Calculated properties

formula & space group & system & experiment & functional & remark & result \\
\hline
Hf3Ir2PdGaAl2 & Amm2 & - & - & LAK & - & average volume per atom 17.3 Å³ per atom \\
Rb2TeCl4Br2 & I4/mmm & -1.6% [110] uniaxial strain & - & RS-DDH & - & theoretical Eg 3.87 eV \\
WO3 & Pm-3m & at 10 GPa & WO3 (P21/c) at ambient pressure: volume 13.24 Å³/atom (diffraction) & PBEsol & - & average volume per atom 13.2 Å³ per atom \\
copper zinc germanium sulfide & Ama2 & - & Cu2ZnGeS4 (wurtz-stannite, Pmn21): band gap 2.14 eV (indirect, E parallel to b, extrapolated to 0 K, polarised optical absorption) & HLE17 & - & theoretical Eg 1.05 eV \\
Ni4InSn2Sb & I4/mmm & - & - & PET-OMat-S (machine-learned potential) & - & E_form 0.09 eV/atom \\
Pb3SSe2 & P-3m1 & ε_biax = -0.75% in the (0001) plane & - & LDA & without LO-TO splitting & maximum zone-center phonon frequency (no LO-TO splitting) 206 cm⁻¹ \\
SrPd2CdAl & I-4m2 & - & - & rSCAN & - & electronic density of states near the Fermi level (within about 0.2 eV) 0.426 states/eV per atom \\
potassium oxopentachloromolybdate(V) & I4mm & - & - & HSE06 & - & density 2.518 g cm⁻³; mean nearest-neighbour distance 2.482 Å; a 7.106 Å; unit-cell parameter c 9.597 Å; avg. NN distance at the K site (12 neighbors) 3.509 Å \\
Ba3Sr2ZnO6 & C2 & - & - & r²SCAN & - & E_form -2.57 eV/atom \\
LuAg2O4 & I41/a & - & - & N12 & doubtful: it includes the strain energy of another functional's geometry & E_form -1.23 eV/atom \\
iron(II) oxide & I4/mmm & - & FeO (wüstite, NaCl type, Fm-3m): density 5.7 g/cm³ (iron-deficient Fe1-xO) & PBEsol & not the ground state & density 6.166 g cm⁻³; mean nearest-neighbour distance 2.075 Å; a 2.934 Å; unit-cell parameter c 4.494 Å; avg. NN distance at the O site (6 neighbors) 2.132 Å \\
TiSiGe & Amm2 & - & - & HISS & - & average volume per atom 14.7 Å³ per atom \\
Zr2Nb3CrN6 & P3m1 & - & - & r²SCAN & - & theoretical Eg 0.00 eV \\
ordered Cd0.5Hg0.25Zn0.25S & Pm & ε_biax = -1.5% in the (001) plane & - & LDA & - & effective mass of electrons 0.11 m_0 \\
Rb2SI4 & I4/mmm & - & - & HSE06 & - & theoretical smallest valence-to-conduction band gap at the same k-point 2.674 eV; Hill shear modulus 4.18 GPa; aggregate Young's modulus Y (VRH) 10.57 GPa; elastic constant C11 14.40 GPa; elastic constant C12 3.57 GPa; elastic constant C13 4.43 GPa \\
Mn2Fe3Pt2Pd & Pmm2 & - & - & HSE06 & not the ground state & theoretical Eg 0.00 eV \\
bismuth dioxide & C2/c & ε_biax = +1.5% in the (100) plane & unstrained BiO2 (C2/c): optical gap 2.0 eV (at an unstated temperature) & HLE16 & - & theoretical Eg 1.11 eV \\
MgLa3O & Pm-3m & under 2 GPa & - & HSE06 & - & theoretical Eg 0.00 eV \\
LaPt2Al2 & P4/nmm & - & - & SevenNet-0 (machine-learned potential) & - & E_form -1.14 eV/atom \\
Mg4Ge3Se5Te2 & R3m & -2% biaxial strain in the (0001) plane & - & PBEsol & - & effective mass of electrons 0.23 m_0 \\
tantalum pentoxide & Cmmm & [001]–[100] shear strain: +3.6% & - & PBEsol & - & strain energy Es 3.497 meV/atom; shear stress 2.272 GPa \\
NaC9H7O7 & P-1 & -0.5% uniaxial strain along [001] & - & PBEsol & doubtful & hole effective mass (harmonic mean over directions) 2.576 m_0 \\
Ti2ZrSe2Te4 & P3m1 & - & - & LDA & - & electronic density of states near the Fermi level (within about 0.2 eV) 0.718 states/eV per atom \\
Rh2Mg3 & P-3m1 & lattice fixed to that of Rh2In3 & - & r²SCAN & - & mean nearest-neighbour distance 2.672 Å; mean radius of the first coordination shell around the magnesium site 2.929 Å \\
Sn2GeS6 & R-3 & under 3 GPa & - & HSE06 & - & theoretical smallest valence-to-conduction band gap at the same k-point 2.123 eV \\
CaGa4O7 & C2/c & +1.5% [010] uniaxial strain & - & r²SCAN & doubtful & hole effective mass (harmonic mean over directions) 1.824 m_0 \\
HfRh6Ga & P4/mmm & - & - & PBEsol & - & theoretical Eg 0.00 eV \\
Pb4CdSe5 & I4/mmm & - & - & GFN1-xTB (tight binding) & without LO-TO splitting & maximum zone-center phonon frequency (no LO-TO splitting) 172 cm⁻¹ \\
YLiGa & C2/m & - & - & SevenNet-0 (machine-learned potential) & doubtful: it relaxed to a cell whose proportions differ from the given one's by over 8%; without LO-TO splitting & maximum zone-center phonon frequency (no LO-TO splitting) 371 cm⁻¹ \\
Cs2MnF2Cl4 & I4/mmm & - & - & r²SCAN & doubtful & hole effective mass (harmonic mean over directions) 1.525 m_0 \\
Rb2ZnGeSe4 & P42/mcm & - & - & r²SCAN & - & theoretical Eg 0.46 eV \\
InSH & Pm & - & - & rev-vdW-DF2 & - & effective mass of electrons 0.31 m_0 \\